{"formula": "Hf3TiN4", "sg": "No. 166", "xc": "r2SCAN", "least plasma energy over polarisations [eV]": 6.61, "ratio of the second-greatest to the greatest of the three principal plasma energies": 1, "share of sunlight that a flat surface absorbs [%]": 14, "transmittance of daylight through a film 10 nm thick [%]": 61, "plasmonic quality −ε1/ε2 at 633 nm": 5.56, "reflectance at 633 nm [%]": 92}
{"formula": "silver thioarsenate", "sg": "No. 31", "case": "(120) surface", "xc": "r2SCAN+rVV10", "remark": "perhaps lowered by a distortion", "surface energy [J/m2]": 0.32}
{"formula": "RbAgHfTe3", "sg": "No. 11", "xc": "r2SCAN+rVV10", "shear modulus [GPa]": 14, "Young's modulus [GPa]": 36}
{"formula": "cubic magnesium germanide", "xc": "Slack's formula on r2SCAN's elastic constants", "lattice thermal conductivity at 300 K by Slack's formula [W/(m K)]": 48.4, "expt.": "thermal conductivity = 0.0628 W/(cm K), or 6.28 W/(m K)"}
{"formula": "TlSc3N2", "sg": "No. 194", "xc": "r2SCAN", "net magnetic moment [μB/atom]": 0.00}
{"formula": "Y3Bi2Te", "sg": "Immm", "xc": "r2SCAN+rVV10", "formation energy [eV/atom]": -1.30}
{"formula": "MnNi6Zn", "sg": "No. 225", "xc": "r2SCAN", "formation energy [eV/atom]": -0.14}
{"formula": "Cd4Te3Se", "sg": "No. 25", "case": "temperature: 300, mass of: Cd, mass: 24.3", "xc": "Boltzmann equation in r2SCAN+rVV10, with Cd's mass set to 24.3", "mean lattice thermal conductivity at 300 K by the Boltzmann equation in r2SCAN, with one element's mass changed [W/(m K)]": 4.92, "lattice thermal conductivity in its best direction at 300 K by the Boltzmann equation in r2SCAN, with one element's mass changed [W/(m K)]": 5.36, "lattice thermal conductivity in its worst direction at 300 K by the Boltzmann equation in r2SCAN, with one element's mass changed [W/(m K)]": 4.49, "ratio of the best direction's lattice thermal conductivity to the worst's at 300 K by the Boltzmann equation in r2SCAN, with one element's mass changed": 1.19, "mean lattice thermal conductivity with one isotope of each element at 300 K by the Boltzmann equation in r2SCAN, with one element's mass changed [W/(m K)]": 5.00, "mean width of the phonons, as a share of their frequency, at 300 K by the Boltzmann equation in r2SCAN, with one element's mass changed [%]": 2.16}
{"formula": "Bi24Sb2O41", "sg": "No. 16", "xc": "r2SCAN", "electronic permittivity": 5.59, "lowest optical vibration [cm⁻¹]": 23, "highest vibration at Γ, with the longitudinal shift [cm⁻¹]": 716}
{"formula": "Ag2CdGeO4", "sg": "I-4", "xc": "r2SCAN", "formation energy [eV/atom]": -0.99}
{"formula": "Ca3MoO6", "sg": "P21/c", "xc": "r2SCAN with independent particles and G0W0's gap, at long wavelengths", "long-wave birefringence by independent particles": 0.033, "long-wave refractive index by independent particles": 2.08}
{"formula": "double perovskite strontium nickel tungstate", "sg": "No. 87", "xc": "r2SCAN", "largest atomic moment [μB]": 1.66, "magnetisation [T]": 0.00, "lead of parallel spins over the best other order [meV per magnetic atom]": -23, "expt.": "ordered moment = 1.9 μB (tetragonal B-site ordered double perovskite, for Ni, 1.5 K, neutron powder diffraction)"}
{"formula": "tantalum tetraiodide", "sg": "No. 12", "xc": "HSE06+D3", "net magnetic moment [μB/atom]": 0.00}
{"formula": "rhombohedral bismuth ferrite", "xc": "HSE06", "remark": "without LO-TO splitting", "highest zone-center phonon frequency [cm-1]": 674, "expt.": "highest zone-centre phonon = 598.84 cm⁻¹ (R3c, E mode, highest Raman-active mode)"}
{"formula": "La4HfN5", "sg": "C2/m", "xc": "r2SCAN, from the optical spectrum", "plasma energy of the free electrons [eV]": 3.48}
{"formula": "Sr3CrSe5", "sg": "No. 193", "xc": "r2SCAN", "width of the clear window above the lowest plasmon [eV]": 0.00, "width of the hyperbolic range of photon energy [eV]": 1.15, "chroma C*": 5, "lightness L*": 57, "redness a*": -4, "yellowness b*": 3}